How well do first-principles methods describe Sr2InTaO6 (I4/m)?

Lattice constant c: calculated: DFT (r2SCAN) 8.264 Å; DFT (PBEsol) 8.229 Å | expt.: 8.193 Å (diffraction)
Volume: calculated: DFT (PBE) 13.8 Å³/atom; DFT (r2SCAN) 13.43 Å³/atom; PET-OMat-S (machine-learned potential) 13.84 Å³/atom; DFT (PBEsol) 13.36 Å³/atom; hybrid DFT (HSE06) 13.39 Å³/atom; MACE-MPA-0 (machine-learned potential) 13.9 Å³/atom; r²SCANh 13.33 Å³/atom | expt.: 13.68 Å³/atom (diffraction)
Lattice constant a: calculated: DFT (PBEsol) 5.681 Å; DFT (r2SCAN) 5.716 Å | expt.: 5.778 Å (diffraction)